- Ga3P2Sb in P3m1, on the lattice of Ga3P2As: vdW-DF2 electronic DOS in a window of about ±0.2 eV centered on the Fermi energy 0.048 states/eV per atom
- Ru3Al in Immm: DFT (PBEsol) electronic DOS in a window of about ±0.2 eV centered on the Fermi energy 0.908 states/eV per atom, avg. Fermi velocity vF 3.244 10⁵ m/s, G_Hill 128.2 GPa, isotropic Young's modulus in the Voigt–Reuss–Hill (VRH) scheme 332.4 GPa, free-carrier plasma energy averaged over all directions 5.177 eV, direction-averaged ρλ 7.597 10⁻¹⁶ Ω m²
- TaWMoRu in F-43m: vdW-DF-cx electronic DOS in a window of about ±0.2 eV centered on the Fermi energy 0.777 states/eV per atom, avg. Fermi velocity vF 3.957 10⁵ m/s
- Ti in P6/mmm: DFT (PBEsol) electronic DOS in a window of about ±0.2 eV centered on the Fermi energy 0.962 states/eV per atom, avg. Fermi velocity vF 2.294 10⁵ m/s, free-carrier plasma energy averaged over all directions 3.238 eV, ħω_p,ab 3.222 eV, unscreened plasma frequency along c 3.271 eV, direction-averaged ρλ 14.21 10⁻¹⁶ Ω m² [observed: Ti (P63/mmc): plasma energy = 2.52 eV (Drude fit by eye to infrared optical constants)]
- VWCN in P3m1: DFT (LDA) electronic DOS in a window of about ±0.2 eV centered on the Fermi energy 0.211 states/eV per atom, avg. Fermi velocity vF 2.866 10⁵ m/s
- TaNb in Pm-3m, on the lattice of TaMo: DFT (r2SCAN) electronic DOS in a window of about ±0.2 eV centered on the Fermi energy 1.294 states/eV per atom, avg. Fermi velocity vF 5.997 10⁵ m/s, free-carrier plasma energy averaged over all directions 9.833 eV, direction-averaged ρλ 3.819 10⁻¹⁶ Ω m²
- LaIrSi3 in I4mm: DFT (PBEsol) electronic DOS in a window of about ±0.2 eV centered on the Fermi energy 0.324 states/eV per atom, free-carrier plasma energy averaged over all directions 3.966 eV, ħω_p,ab 4.004 eV, unscreened plasma frequency along c 3.889 eV, direction-averaged ρλ 18.75 10⁻¹⁶ Ω m², basal-plane ρλ 18.79 10⁻¹⁶ Ω m²
- AlB2-type ZrB2, under 2.5 GPa pressure: DFT (PBEsol) electronic DOS in a window of about ±0.2 eV centered on the Fermi energy 0.102 states/eV per atom, G_Hill 248.7 GPa, isotropic Young's modulus in the Voigt–Reuss–Hill (VRH) scheme 565.9 GPa, elastic stiffness coefficient c11 602.2 GPa, elastic stiffness coefficient c12 62.46 GPa, elastic stiffness coefficient c13 137.3 GPa [observed: ZrB2 (P6/mmm) at ambient pressure: shear modulus = 225 GPa (298 K, common value for TiB2, ZrB2 and HfB2), Young's modulus = 503 GPa (297 K), C11 = 567.8 GPa (single crystal, 300 K); ZrB2 (hexagonal, P6/mmm) at ambient pressure: C12 = 57 GPa, C13 = 121 GPa]